Calculated properties

compound	space group	theory	K_0 [GPa]	observed
PdAs3	Im-3	r2SCAN	97	-
Zn2SrAs2	P-3m1	r2SCAN	62	-
CrHf5Sb2	I4/mcm	r2SCAN	120	-
PbCo2Zr2	P4/mbm	r2SCAN	124	-
α-quartz-type FePO4	P3121	r2SCAN+U	26	bulk modulus = 24.2 GPa (high-pressure neutron powder diffraction)
ThPd5Ag2	I4/mmm	r2SCAN	140	-
BeCu2SiTe4	I-4	r2SCAN	59	-
Mg2Ge2AsP3	C2	r2SCAN+rVV10	70	-